{"formula": "Cd₃Zn₅Se₄Te₄", "sg": "R3m", "xc": "Stillinger-Weber (force field)", "mean atomic volume [Å³/atom]": 27.2}
{"formula": "SbPTe₃", "sg": "C2/m", "xc": "rev-vdW-DF2", "mean atomic volume [Å³/atom]": 30.0}
{"formula": "C₆Br₆", "sg": "P2₁/c", "xc": "PET-OMAD-S+D3(BJ) (machine-learned potential)", "mean atomic volume [Å³/atom]": 19.2}
{"formula": "chalcopyrite ZnSiAs₂", "case": "(110) in-plane biaxial strain of -3.6%", "xc": "GGA-PBEsol", "mean atomic volume [Å³/atom]": 20.4}
{"formula": "SrCr₄Se₈", "sg": "R-3m", "case": "FM spin arrangement", "xc": "GGA-PBEsol", "mean atomic volume [Å³/atom]": 24.3}
{"formula": "C6H6S6", "sg": "P21/c", "case": "+0.8% uniaxial strain along [010]", "xc": "r²SCAN+D4", "mean atomic volume [Å³/atom]": 13.5, "measured": "unstrained C6H6S6 (P21/c): volume = 13.81 Å³/atom (293 K, diffraction)"}
{"formula": "CrMo₃C₂N₂", "sg": "P-6m2", "xc": "revTPSS", "mean atomic volume [Å³/atom]": 9.7}
{"formula": "PtMn", "sg": "P4/mmm", "case": "+2.25% uniaxial strain along [100]", "xc": "HISS", "mean atomic volume [Å³/atom]": 15.5, "measured": "unstrained PtMn (P4/mmm): volume = 13.79 Å³/atom (diffraction)"}
{"formula": "HgGa₄As₄S", "sg": "R3m", "xc": "HSE", "mean atomic volume [Å³/atom]": 23.4}
{"formula": "Ni2Au4Cu3Sn3", "sg": "P3m1", "xc": "GGA-PBEsol", "mean atomic volume [Å³/atom]": 16.3}
{"formula": "LaSeH", "sg": "P-6m2", "xc": "WC", "mean atomic volume [Å³/atom]": 19.2}
{"formula": "BaRhSO₆", "sg": "P312", "xc": "MACE-MPA-0 (machine-learned potential)", "mean atomic volume [Å³/atom]": 13.9}
{"formula": "ZrRhAl5", "sg": "P4/mmm", "xc": "SOGGA", "mean atomic volume [Å³/atom]": 16.6}
{"formula": "TiNb₃S₄Se₄", "sg": "P3m1", "case": "pressurized to 4.5 GPa", "xc": "HSE06+D3(BJ)", "mean atomic volume [Å³/atom]": 18.3}
{"formula": "Cs₃AsS₄", "sg": "I-43m", "xc": "GGA-PBEsol", "mean atomic volume [Å³/atom]": 35.1}
{"formula": "CrIr₅", "sg": "P-62m", "xc": "PET-OMat-S (machine-learned potential)", "mean atomic volume [Å³/atom]": 14.0}